DFT results

SrLaFeO4 (P4/nmm) by r²SCAN+U => volume 13.7 Å³ per atom
Li6CuSi2 (P3m1) by DFT (PBE) => volume 13.6 Å³ per atom
MnMg2PCl3 (P3m1, no. 156) by r2SCAN meta-GGA => volume 21.7 Å³ per atom
tetragonal γ-AlLiO2 by DFT (PBEsol) => volume 10.5 Å³ per atom [experiment: volume = 10.52 Å³/atom (diffraction)]
Au2PtBr6 (C2/m, no. 12) by r²SCAN+rVV10 => volume 28.9 Å³ per atom
TiAg2Cl6 (R-3, no. 148) by r²SCAN+rVV10 => volume 22.5 Å³ per atom
TiCuF4 (P2_1/c, no. 14) by r²SCAN+rVV10 => volume 12.4 Å³ per atom
CuTi2N (P6_3/mmc, no. 194) by r2SCAN meta-GGA => volume 12.4 Å³ per atom
GaPtFe6 (P4/mmm, no. 123) by r2SCAN meta-GGA => volume 12.7 Å³ per atom
FeCuNa2O4 (P2_1/m, no. 11) by r2SCAN meta-GGA => volume 10.3 Å³ per atom
Si2O3Cl2 (P321, no. 150) by r²SCAN+rVV10 => volume 23.0 Å³ per atom [experiment: Si2O3Cl2 (R-3): volume = 20.34 Å³/atom (291 K, diffraction)]
Bi3Al2Te3I2Br7 (Cm) by r²SCAN+D4 => volume 37.9 Å³ per atom